beta-PbO (Pbcm) (at 1 GPa) was studied in r²SCAN+rVV10 (remark: doubtful), where its hole mass (harmonic mean over directions) equals 2.062 m_e. Mg2SnSi2O8 (C2/m) (on the lattice of Mg2SnGe2O8) was studied in G0W0+BSE, where its refractive index at 589 nm with excitons equals 1.845. Sr6IrO (P-31m) was studied in r2SCAN, where its volume equals 40.3 Å³/atom. Within r2SCAN, TaNb6WC4 (P3m1) (-0.5% biaxial strain in the (0001) plane) is found to have a volume of 13.8 Å³/atom. Hf2ZrTi3Ge2Si (Amm2) was studied in r2SCAN, where its reflectance at 589 nm equals 54.14 %, its refractive index at 589 nm equals 2.759, its extinction coefficient at 589 nm equals 3.152, its refractive index at 193 nm equals 2.200 and its extinction coefficient at 193 nm equals 2.068. Within PBEsol, Ta5Mn4Co (P4/mmm) is found to have a formation energy of -0.24 eV/atom. Within optB88-vdW+SOC, Ta3FeCo7Sn (R3m) is found to have a net magnetic moment of 0.31 μB/atom. Within HSE06, YFeIn (C2/m) (remark: doubtful: it relaxed to a cell whose proportions differ from the given one's by over 8%) is found to have a volume of 22.9 Å³/atom. ScInS2 (P63/mmc) (+1% biaxial strain in the (10-10) plane) was studied in LDA, where its calculated smallest direct gap equals 1.358 eV. Measurements on unstrained CoPt (P4/mmm) find a net moment of 1.2 μB/atom. Within PBEsol+SOC, L10 CoPt (+1% uniaxial strain along [001]) is found to have a net magnetic moment of 1.06 μB/atom. Within SevenNet-l3i5 (machine-learned potential), SrInGaO4 (Imma) is found to have a shear modulus (Hill average) of 30.66 GPa, a Young's modulus (Hill average) of 84.61 GPa, a Poisson's ratio (Hill average) of 0.380, a longitudinal speed of sound in a polycrystal of 5.325 km/s, a transverse speed of sound in a polycrystal of 2.343 km/s and an elastic Debye temperature of 324.6 K. ordered Zr0.75Ti0.25Pd3 (P-3m1) was studied in PBEsol, where its density of states within about 0.4 eV of the Fermi level equals 0.269 states/eV per atom. Within r2SCAN, Ag2CdSnS2Se2 (P1) is found to have an energy relative to the Fmm2 order of 83.35 meV/atom. La2Pd3Au4 (Fmmm) (-2% biaxial strain in the (100) plane) was studied in PBEsol, where its density of states within about 0.2 eV of the Fermi level equals 0.394 states/eV per atom, its energy relative to the unstrained cell equals 12.78 meV/atom and its mean in-plane stress, positive in tension equals -5.443 GPa. Zr3PtS6Se2 (P3m1) (-4.5% biaxial strain in the (0001) plane, other dimensions held) was studied in MACE-MPA-0+D3(BJ) (machine-learned potential), where its energy relative to the unstrained cell equals 53.17 meV/atom and its mean in-plane stress, positive in tension equals -9.511 GPa. Within r2SCAN, La3Fe2O3P2 (I4/mmm) is found to have a volume of 15.1 Å³/atom. RuCo4Ni3 (Pmmm) was studied in MACE-MPA-0 (machine-learned potential) (remark: without LO-TO splitting), where its highest zone-center phonon frequency equals 239 cm-1. Within HSE06, KBaHgSb (P-43m) is found to have a median energy of the optical transitions of 2.389 eV. TiMo15 (Pm-3m) was studied in PET-OMAD-S (machine-learned potential) (remark: without LO-TO splitting), where its highest zone-center phonon frequency equals 279 cm-1. Within r2SCAN, VWZn (P3m1) (-1% biaxial strain in the (11-20) plane) is found to have a lattice constant a of 4.380 Å, a lattice constant c of 2.542 Å, a density of 11.70 g/cm³, a mean distance to the nearest neighbour of 2.542 Å, a shortest distance from Zn to its first shell of neighbours of 2.542 Å and a longest distance from Zn to its first shell of neighbours of 3.087 Å. EuAgTeF (P4/nmm) was studied in PBEsol, where its bulk modulus equals 58 GPa. Within PBEsol, SrZrN2 (I-42d) (at 1.5 GPa) is found to have a mean electron effective mass of 0.58 m_e. Within r²SCANh, PbSn2Se3 (Immm) (+2.25% biaxial strain in the (001) plane, other dimensions held) is found to have a calculated smallest direct gap of 0.361 eV, an energy relative to the unstrained cell of 12.41 meV/atom and a mean in-plane stress, positive in tension of 2.839 GPa. KAgPtF6 (P312) (-1% biaxial strain in the (0001) plane) was studied in GLLB-SC, where its calculated band gap equals 4.02 eV.